Crystal; Space group; Functional; Result; lab value
double perovskite Ba2YSbO6; Fm-3m; r2SCAN; "density 6.438 g/cm³; mean distance to the nearest neighbour 2.214 Å; lattice constant a 8.433 Å; mean distance from the Y site to its 6 nearest neighbours 2.225 Å"; a = 8.403 Å
AgAuZnGeTe4; I-4; r2SCAN; "density 6.546 g/cm³; mean distance to the nearest neighbour 2.668 Å; lattice constant a 6.308 Å; lattice constant c 12.15 Å; mean distance from the Zn site to its 4 nearest neighbours 2.650 Å"; -
monoclinic Ra2YBiO6; C2/m, #12; PBEsol; "density 8.717 g/cm³; mean distance to the nearest neighbour 2.288 Å; lattice constant a 10.58 Å; lattice constant b 6.107 Å; lattice constant c 6.112 Å; β of the conventional cell 125.3 °"; -
trigonal tin(IV) oxide; P3_221, #154; r2SCAN; "density 4.987 g/cm³; mean distance to the nearest neighbour 1.946 Å; lattice constant a 5.275 Å; lattice constant c 6.246 Å; mean distance from Sn to its 4 nearest neighbours 1.952 Å"; SnO2 (P42/mnm): density = 7 g/cm³ (288 to 298 K)
trigonal CaSn2S3; P-3m1, #164; HSE06; "density 4.230 g/cm³; mean distance to the nearest neighbour 2.886 Å; lattice constant a 4.095 Å; lattice constant c 10.10 Å; mean distance from the S site to its 6 nearest neighbours 2.903 Å"; -
rhombohedral MgZn2Sc2O6; R3m, #160; r2SCAN; "density 4.239 g/cm³; mean distance to the nearest neighbour 1.981 Å; lattice constant a 3.336 Å; lattice constant c 41.58 Å; mean distance from the Sc site to its first shell of neighbours 2.095 Å"; -
tetragonal Sc4NbV3Si4; I-42m, #121; r2SCAN; "density 4.356 g/cm³; mean distance to the nearest neighbour 2.632 Å; lattice constant a 5.321 Å; lattice constant c 14.49 Å; mean distance from Nb to its 8 nearest neighbours 2.646 Å; mean distance from V to its 8 nearest neighbours 2.621 Å"; -
tetragonal silicon(IV) selenide; I-42d, #122; r2SCAN; "density 3.897 g/cm³; mean distance to the nearest neighbour 2.289 Å; lattice constant a 5.887 Å; lattice constant c 9.148 Å; mean distance from Se to its 2 nearest neighbours 2.289 Å"; SiSe2 (Ibam): density = 3.65 g/cm³
tetragonal Ni6Ga4AlIn; I4/mmm, #139; r2SCAN; "density 8.587 g/cm³; mean distance to the nearest neighbour 2.491 Å; lattice constant a 4.126 Å; lattice constant c 17.56 Å; mean distance from Al to its 8 nearest neighbours 2.630 Å; mean distance from In to its 8 nearest neighbours 2.630 Å"; -
tetragonal ordered Ta0.5Nb2.5Si2; P4/m, #83; r2SCAN; "density 7.952 g/cm³; mean distance to the nearest neighbour 2.535 Å; lattice constant a 6.719 Å; lattice constant c 3.505 Å; mean distance from Nb to its 4 nearest neighbours 2.637 Å; mean distance from Ta to its 4 nearest neighbours 2.650 Å"; -
Cd5SSeTe3; R3m; r2SCAN; "density 5.504 g/cm³; mean distance to the nearest neighbour 2.695 Å; lattice constant a 4.482 Å; lattice constant c 54.94 Å; mean distance from the Cd site to its 4 nearest neighbours 2.749 Å"; -
rhombohedral ordered Ge0.375Si0.625; R3m, #160; r2SCAN; "density 3.539 g/cm³; mean distance to the nearest neighbour 2.382 Å; lattice constant a 3.903 Å; lattice constant c 38.23 Å; mean distance from the Ge site to its 4 nearest neighbours 2.396 Å"; -